DFT results

LiVPtCd (F-43m)
functional: r2SCAN+rVV10
calculated bandgap: 0.4 eV

Y3Tl (Pm-3m), biaxial ε∥ = -1.5%, (111) plane
functional: LDA
density of states N(E) averaged over approximately EF ± 0.2 eV: 1.451 states/eV per atom
⟨vF⟩: 2.302 10⁵ m/s
strain-induced change in total energy: 4.196 meV/atom
mean in-plane normal stress in the tension-positive convention: -1.814 GPa

Ca3Ir2O6 (R-3c)
functional: MACE-MPA-0 (machine-learned potential)
elastic stiffness c44: 21.59 GPa
VRH Poisson's ratio: 0.394
longitudinal sound speed in the polycrystalline material: 3.938 km/s
transverse elastic wave velocity in the polycrystal: 1.650 km/s
elastic-constant Debye temperature TD: 237.8 K

YbPd3B2 (P6/mmm)
functional: PBEsol+SOC
density of states N(E) averaged over approximately EF ± 0.2 eV: 0.373 states/eV per atom

Co (R-3m)
functional: EAM (force field)
V/N: 11 Å³/atom
measured: Co (Fm-3m): volume = 11.13 Å³/atom (291 K, diffraction)

PbHgTe2 (P4/mmm)
functional: LAK
density of states N(E) averaged over approximately EF ± 0.2 eV: 0.507 states/eV per atom

Rb2NbBr6 (Fm-3m)
functional: r²SCAN
density of states N(E) averaged over approximately EF ± 0.2 eV: 1.119 states/eV per atom
arithmetic mean of the Voigt and Reuss shear moduli: 7.28 GPa
Hill-averaged Young's modulus: 18.66 GPa
elastic stiffness c11: 20.54 GPa
elastic stiffness c12: 11.03 GPa
elastic stiffness c44: 9.69 GPa

KBiHfTiO6 (F-43m)
functional: GW (G₀W₀@PBE)
calculated minimum direct energy gap: 1.797 eV

Ti2ScN (R3m)
functional: MACE-MPA-0 (machine-learned potential)
frequency of the lowest Γ-point optical mode (negative values denote imaginary frequencies): 90.91 cm-1

TiBrI2 (Ama2), +3% uniaxial strain along [010], other dimensions held
functional: HSE06+D3(BJ)
remark: doubtful
calculated bandgap: 0.8 eV

zinc blende CdSe (F-43m)
functional: LDA
calculated minimum direct energy gap: 0.307 eV
measured: band gap = 1.7 eV (zincblende, 300 K)

MgCdGe (F-43m), under uniaxial strain of +1.5% in the [111] direction
functional: r²SCAN
lattice parameter a: 6.432 angstrom
ρ: 5.227 g/cc
avg. NN distance rNN: 2.777 angstrom
distance from cadmium to the closest atom in its first coordination shell: 2.777 angstrom
longest center-to-vertex distance in the Cd coordination polyhedron: 2.809 angstrom
strain averaged over the two transverse directions: -0.335 %

CsCdTlP2 (C2/m)
functional: r²SCAN
formation energy per atom: -0.2 eV per atom

C2H12Ga2N2 (P2_1/c)
functional: LDA
me*: 0.97 m_0

UPt2P2 (P4/nmm)
functional: GGA-PBEsol
remark: doubtful
density of states N(E) averaged over approximately EF ± 0.2 eV: 1.806 states/eV per atom
DOS spin polarization near EF: 79.45 %

Ir3Zn4 (R-3m)
functional: HSE
calculated bandgap: 0.0 eV

Ga4AlBP6 (P3m1)
functional: GGA-PBEsol
elastic stiffness c13: 46.10 GPa
elastic stiffness c33: 201.7 GPa
elastic stiffness c44: 49.59 GPa
VRH Poisson's ratio: 0.251
calculated Vickers hardness (empirical relation): 8.286 GPa
longitudinal sound speed in the polycrystalline material: 6.665 km/s

Ba4TiRuO8 (Cmmm), -1.5% uniaxial strain along [010], other dimensions held
functional: GGA-PBEsol
density of states N(E) averaged over approximately EF ± 0.4 eV: 0.265 states/eV per atom
DOS spin polarization near EF: -89.14 %
largest local magnetic moment (spin contribution): 1.305 μB
strain-induced change in total energy: 2.366 meV/atom
σ_uniaxial (tensile > 0): -3.171 GPa

Al2PAs (P4/mmm)
functional: GFN1-xTB (tight binding)
V/N: 17 Å³/atom

Mo2Sn3S6Se4 (P3m1), at the lattice parameters of V2Sn3S6Se4
functional: HSE
remark: doubtful: the average over energy may be far from the value at the Fermi level itself, and can even change the other way
density of states N(E) averaged over approximately EF ± 0.4 eV: 0.165 states/eV per atom

CrB-type VB (Cmcm), under uniaxial strain of -0.75% in the [100] direction
functional: GGA-PBEsol
V/N: 9 Å³/atom
measured: unstrained VB (Cmcm): volume = 9.43 Å³/atom (diffraction)

NdCuSn3 (I4mm)
functional: WC
remark: not the ground state
calculated bandgap: 0.0 eV

Pb2SnZnSe4 (Pm)
functional: r²SCAN
V/N: 31 Å³/atom

Ca3Ag2In (P4/mmm)
functional: r²SCAN
Hill-averaged Young's modulus: 54.39 GPa
elastic stiffness c13: 30.61 GPa
elastic stiffness c33: 60.56 GPa
elastic stiffness c44: 28.10 GPa